Computed values

PBEsol0 run on Ge1 Mg4 O8 Si1 [P3m1] finished: transverse acoustic velocity v_T in polycrystalline form = 4.381 km/s, Θ_D (elastic) = 662.5 K
PBE0-1/3 run on defect stannite ZnGa2Se4 [I-42m] finished: calculated widest band gap in the vicinity of the Fermi level = 3.296 eV, calculated gap between the highest occupied and lowest unoccupied levels = 3.296 eV; vs expt.: band gap = 2.44 eV (defective stannite, single crystal, 0 K, temperature-dependent optical absorption)
GGA-PBEsol run on D019 Fe3Sn [P63/mmc], W_Fe, site fraction 1/18 finished: density of electronic states g(E) within roughly 0.4 eV on either side of the Fermi level = 0.783 states/eV per atom, spin polarization near E_F = -21.41 %, net μ_spin per cell = 37.53 μ_B, largest single-site spin moment (m_max) = 2.352 μ_B
r²SCAN run on Hg2 S2 Se1 Te1 Zn2 [Cm] finished: E_mix (ref. HgZnSSe and HgZnSTe, both Cm) = 5.778 meV atom⁻¹
r²SCAN+D3(BJ)-ATM run on CsOsNO3 [Pnma], (010) surface, 3.6 Å film finished: calculated lowest direct band-gap energy E_dir = 3.528 eV
MACE-MPA-0 (machine-learned potential) run on Co1 Mn1 Ni6 Pd2 [C2] finished: compression modulus = 175 GPa
MACE-MPA-0 (machine-learned potential) run on Mg2Y3Sc [P4/mmm], (101) surface, 3.5 Å film finished: surface energy γ = 1.06 J/m²
GGA-PBEsol run on Ga2 Os1(001) slab [Fddd], thickness t = 10.9 Å finished: surface energy γ = 2.03 J/m²
r²SCAN+D3(BJ)-ATM run on Cu1 Pd1 Sn4 [Fmmm], B_i⁰, 24-atom host supercell, chemical potentials taken from the elemental phases (remark: doubtful) finished: formation energy E_f = 2.42 eV
optB88-vdW run on Cu1 Rh3(100) slab [I4/mmm], thickness t = 3.7 Å finished: electron work function = 5.37 eV
r²SCAN run on HfZrNb2Si2 [I4mm], (100) surface, 7.6 Å film finished: density of electronic states g(E) within roughly 0.2 eV on either side of the Fermi level = 1.072 states/eV per atom
GGA-PBEsol run on As2 Ba1 Cu4 [R-3m], V_As⁰, 28-atom host supercell, chemical potentials taken from the elemental phases finished: formation energy E_f = 1.88 eV
r²SCAN run on Hf1 S2 [Fd-3m], V_Hf⁰, 24-atom host supercell (remark: doubtful: the cell, or its vacuum, may be too small for this result) finished: mean outward relaxation of the nearest neighbours around the defect = 0.287 Å, maximum atomic displacement in the host lattice = 1.369 Å
PBEsol+U run on MgTiNi2Sb2 [I-42d] finished: calculated gap between the highest occupied and lowest unoccupied levels = 0.070 eV
HSE run on Co1 P1 Te1 [Pbca] finished: calculated E_g = 0.94 eV
SOGGA run on Ca2 Pt3 Rh1 [R-3m], V_Pt⁰, 24-atom host supercell finished: density of electronic states g(E) within roughly 0.4 eV on either side of the Fermi level = 0.548 states/eV per atom
LAK run on Al1 Pd2 Y1 [P63/mmc], Y_Al⁰, 32-atom host supercell, chemical potentials taken from the elemental phases (remark: doubtful: it includes the strain energy of another functional's geometry) finished: formation energy E_f = 1.43 eV
r²SCAN+SOC run on NbPt4Pd2 [C2/m], (110) surface, 10.7 Å film finished: surface energy γ = 2.08 J/m²
SevenNet-0 (machine-learned potential) run on ZnC4H4O4 [C2], V_O⁰ (site 2 of 2), 52-atom host supercell, chemical potentials taken from the elemental phases finished: formation energy E_f = 3.94 eV
GFN1-xTB (tight binding) run on Se8 Ta1 Ti1 Zr2 [C2/m], V_Se⁰ (site 4 of 4), 24-atom host supercell (remark: doubtful: it relaxed to a cell whose proportions differ from the given one's by over 8%) finished: density of electronic states g(E) within roughly 0.4 eV on either side of the Fermi level = 1.236 states/eV per atom
r²SCAN run on wolframite-type ZnWO4, Re_Zn, site fraction 1/4 finished: lattice parameter along the a axis = 4.659 Å, lattice constant b = 5.709 Å, lattice constant c = 5.003 Å, average nearest-neighbor distance at the 6-coordinate dopant site = 2.038 Å, relative change in mean atomic volume = 0.504 %
r²SCAN+D3(BJ)-ATM run on LaYO2 [R-3m] finished: calculated E_g = 0.00 eV
r²SCAN run on Mo1 Rh2 Ti3(10-10) slab [P-3m1], thickness t = 3.8 Å finished: density of electronic states g(E) within roughly 0.2 eV on either side of the Fermi level = 0.935 states/eV per atom
HSE run on O3 Sc1 Y1 [R3], V_O⁰ (site 2 of 2), 30-atom host supercell finished: mean outward relaxation of the nearest neighbours around the defect = 0.060 Å, maximum atomic displacement in the host lattice = 0.122 Å